{"formula": "NbCo2NiSi5", "sg": "P3m1", "xc": "MACE-MPA-0 (machine-learned potential)", "C44 [GPa]": 58.09, "Poisson's ratio (Voigt–Reuss–Hill average)": 0.342, "v_L (polycrystal) [km s⁻¹]": 6.869, "polycrystalline transverse sound velocity [km s⁻¹]": 3.362, "elastic-constant Debye temperature T_D [K]": 467.6}
{"formula": "CsCl-type InLa", "sg": "Pm-3m, no. 221", "xc": "HSEsol+SOC", "C44 [GPa]": 47.08, "Poisson's ratio (Voigt–Reuss–Hill average)": 0.295, "v_L (polycrystal) [km s⁻¹]": 3.586, "polycrystalline transverse sound velocity [km s⁻¹]": 1.934, "elastic-constant Debye temperature T_D [K]": 207.3}
{"formula": "hexagonal BaKAs", "sg": "P-62m, no. 189", "xc": "PET-OMat-S (machine-learned potential)", "C44 [GPa]": 13.92, "Poisson's ratio (Voigt–Reuss–Hill average)": 0.281, "v_L (polycrystal) [km s⁻¹]": 3.235, "polycrystalline transverse sound velocity [km s⁻¹]": 1.786, "elastic-constant Debye temperature T_D [K]": 179.6}
{"formula": "rhombohedral Li2RbAsCl6", "sg": "R-3, no. 148", "xc": "SevenNet-l3i5 (machine-learned potential)", "C44 [GPa]": 4.15, "Poisson's ratio (Voigt–Reuss–Hill average)": 0.305, "v_L (polycrystal) [km s⁻¹]": 3.199, "polycrystalline transverse sound velocity [km s⁻¹]": 1.694, "elastic-constant Debye temperature T_D [K]": 184.4}
{"formula": "rhombohedral SrCaPBr", "sg": "R3m, no. 160", "xc": "PET-OMat-S (machine-learned potential)", "C44 [GPa]": 14.04, "Poisson's ratio (Voigt–Reuss–Hill average)": 0.255, "v_L (polycrystal) [km s⁻¹]": 4.065, "polycrystalline transverse sound velocity [km s⁻¹]": 2.331, "elastic-constant Debye temperature T_D [K]": 248.2}
{"formula": "tetragonal ZnLiKS2", "sg": "I-4m2, no. 119", "xc": "PET-MAD-S 1.6 (machine-learned potential)", "C44 [GPa]": 8.92, "Poisson's ratio (Voigt–Reuss–Hill average)": 0.262, "v_L (polycrystal) [km s⁻¹]": 4.430, "polycrystalline transverse sound velocity [km s⁻¹]": 2.515, "elastic-constant Debye temperature T_D [K]": 303.9}
{"formula": "tetragonal In5NiY", "sg": "P4/mmm, no. 123", "xc": "PET-OMat-S (machine-learned potential)", "C44 [GPa]": 23.84, "Poisson's ratio (Voigt–Reuss–Hill average)": 0.300, "v_L (polycrystal) [km s⁻¹]": 3.618, "polycrystalline transverse sound velocity [km s⁻¹]": 1.935, "elastic-constant Debye temperature T_D [K]": 226.7}
{"formula": "TaB", "sg": "Fm-3m", "xc": "DFT (PBEsol)", "C44 [GPa]": 129.8, "Poisson's ratio (Voigt–Reuss–Hill average)": 0.235, "v_L (polycrystal) [km s⁻¹]": 6.104, "polycrystalline transverse sound velocity [km s⁻¹]": 3.592, "elastic-constant Debye temperature T_D [K]": 519.4}
{"formula": "hexagonal PdCo7", "sg": "P-6m2, no. 187", "xc": "MEAM (force field)", "C44 [GPa]": 76.40, "Poisson's ratio (Voigt–Reuss–Hill average)": 0.318, "v_L (polycrystal) [km s⁻¹]": 6.417, "polycrystalline transverse sound velocity [km s⁻¹]": 3.319, "elastic-constant Debye temperature T_D [K]": 485.6}
{"formula": "rhombohedral SnCdO3", "sg": "R32, no. 155", "expt.": "SnCdO3 (perovskite structure, Pnma): longitudinal speed of sound = 6.33 km/s (polycrystal), transverse speed of sound = 3.38 km/s (polycrystal)", "xc": "SevenNet-l3i5 (machine-learned potential)", "C44 [GPa]": 42.74, "Poisson's ratio (Voigt–Reuss–Hill average)": 0.360, "v_L (polycrystal) [km s⁻¹]": 5.336, "polycrystalline transverse sound velocity [km s⁻¹]": 2.494, "elastic-constant Debye temperature T_D [K]": 350.8}
{"formula": "trigonal Ni4Co5Rh", "sg": "P3m1, no. 156", "xc": "SevenNet-0 (machine-learned potential)", "C44 [GPa]": 57.83, "Poisson's ratio (Voigt–Reuss–Hill average)": 0.356, "v_L (polycrystal) [km s⁻¹]": 5.743, "polycrystalline transverse sound velocity [km s⁻¹]": 2.716, "elastic-constant Debye temperature T_D [K]": 403.6}
{"formula": "Mg3Cd4Se7", "sg": "R3m", "xc": "PET-MAD-S 1.6 (machine-learned potential)", "C44 [GPa]": 14.46, "Poisson's ratio (Voigt–Reuss–Hill average)": 0.348, "v_L (polycrystal) [km s⁻¹]": 3.906, "polycrystalline transverse sound velocity [km s⁻¹]": 1.886, "elastic-constant Debye temperature T_D [K]": 208.4}
{"formula": "fluorite-type LaH2", "sg": "Fm-3m", "expt.": "Debye temperature = 348 K (calorimetric, low-temperature heat capacity)", "xc": "DFT-LDA", "C44 [GPa]": 47.56, "Poisson's ratio (Voigt–Reuss–Hill average)": 0.298, "v_L (polycrystal) [km s⁻¹]": 4.556, "polycrystalline transverse sound velocity [km s⁻¹]": 2.446, "elastic-constant Debye temperature T_D [K]": 335.0}
{"formula": "cubic SnCoMnZr", "sg": "F-43m, no. 216", "xc": "BEEF-vdW", "C44 [GPa]": 89.29, "Poisson's ratio (Voigt–Reuss–Hill average)": 0.264, "v_L (polycrystal) [km s⁻¹]": 5.689, "polycrystalline transverse sound velocity [km s⁻¹]": 3.222, "elastic-constant Debye temperature T_D [K]": 427.5}
{"formula": "ScSiO", "sg": "R-3m", "xc": "SevenNet-0 (machine-learned potential)", "C44 [GPa]": 56.11, "Poisson's ratio (Voigt–Reuss–Hill average)": 0.349, "v_L (polycrystal) [km s⁻¹]": 7.150, "polycrystalline transverse sound velocity [km s⁻¹]": 3.445, "elastic-constant Debye temperature T_D [K]": 469.5}
{"formula": "hexagonal Cu3YB2", "sg": "P6/mmm, no. 191", "xc": "SevenNet-0 (machine-learned potential)", "C44 [GPa]": 78.15, "Poisson's ratio (Voigt–Reuss–Hill average)": 0.336, "v_L (polycrystal) [km s⁻¹]": 6.451, "polycrystalline transverse sound velocity [km s⁻¹]": 3.205, "elastic-constant Debye temperature T_D [K]": 463.3}